Formula & Space group & System & Functional & Remark & Result & observed \\
\hline
ordered Sn$_{0.5}$Si$_{0.5}$O$_{2}$ & C222$_{1}$ & O-site F (F$_{\mathrm{O}}$) (site 1 of 2), 1 in 16 & HSE06 & doubtful & calculated widest gap near the Fermi level 1.855 eV & - \\
L12 Au$_{3}$Ni(111) surface & Pm$\bar{3}$m & 4.6 Å film & PBEsol & doubtful & density of states within about 0.2 eV of the Fermi level 1.101 states/eV per atom & - \\
ordered Ge$_{0.5}$Si$_{0.5}$C & P3m1 & neutral H interstitial (H$_{\mathrm{i}}$), 36-atom cell & HSE06@PBE & - & calculated widest gap near the Fermi level 2.117 eV; net spin moment of the cell 1 μB; largest spin moment on one atom 0.143 μB & - \\
HfZrTiN3 & Imm2 & (010) surface, 8.9 Å film & PBEsol & - & work function 2.42 eV & - \\
PtAu$_{3}$Ag & P1 & - & EAM (force field) & - & shear modulus (Hill average) 31.34 GPa; Young's modulus (Hill average) 88.02 GPa; highest zone-centre vibration of the computed cell 173.6 cm⁻¹; energy of mixing from Au4Ag and Pt4Ag in the C2/m structure 117.4 meV/atom & - \\
GaAlInP$_{3}$ & P3m1 & - & r²SCAN+D3(BJ)-ATM & - & volume 21.9 Å³ per atom & - \\
ordered In$_{0.5}$Ga$_{0.5}$P$_{0.5}$As$_{0.5}$ & R3m & - & WC & - & volume 24.6 Å³ per atom & - \\
TaN & P-62m & (10-10) surface, 7.5 Å film & PBEsol & - & work function 4.36 eV & TaN (phase not stated): work function 4.3 eV (film, approximate, gate metal) \\
ordered Sn$_{0.5}$Ge$_{0.5}$O$_{2}$(100) surface & P$\bar{4}$2$_{1}$m & 7.0 Å film & PBE0@PBE & - & ionization potential 9.74 eV & - \\
silver bromide & F$\bar{4}$3m & - & r²SCAN+D4 & - & bulk modulus 34 GPa & AgBr (Fm-3m): bulk modulus 40.7 GPa (298 K, adiabatic) \\
Ga$_{2}$AlAs$_{2}$Sb(010) surface & Imm2 & 6.2 Å film & PBEsol & doubtful & work function 4.82 eV & - \\
ScGaAlInO$_{6}$ & R3 & - & B3LYP & - & calculated band gap 5.50 eV & - \\
SnMgO$_{2}$(100) surface & P4/nmm & 4.7 Å film & PBE+D3 & doubtful: it includes the strain energy of another functional's geometry & surface energy 1.39 J/m² & - \\
ordered W$_{0.75}$Mo$_{0.25}$S$_{2}$ & P$\bar{6}$m2 & S-site Sb (Sb$_{\mathrm{S}}$) (site 2 of 4), 1 in 24 & HSE06 & - & calculated widest gap near the Fermi level 1.034 eV; calculated gap between filled and empty levels 0.000 eV; net spin moment of the cell 0.952 μB; largest spin moment on one atom 0.113 μB & W0.75Mo0.25S2 (alloy, P63/mmc): band gap 2.27 eV (1 layer, 300 K, scanning tunnelling spectroscopy) \\
Si6Ge2CSn3 & Cm & - & rev-vdW-DF2 & doubtful: the cell and its end members may not have kept one structure & energy of mixing from Si2GeSn and Si2CSn in the Cm structure 129.3 meV/atom & - \\
ordered CsAgI$_{1.5}$Cl$_{1.5}$ & Fmm2 & - & MACE-MPA-0+D3(BJ) (machine-learned potential) & - & highest zone-centre vibration of the computed cell 279.9 cm⁻¹ & - \\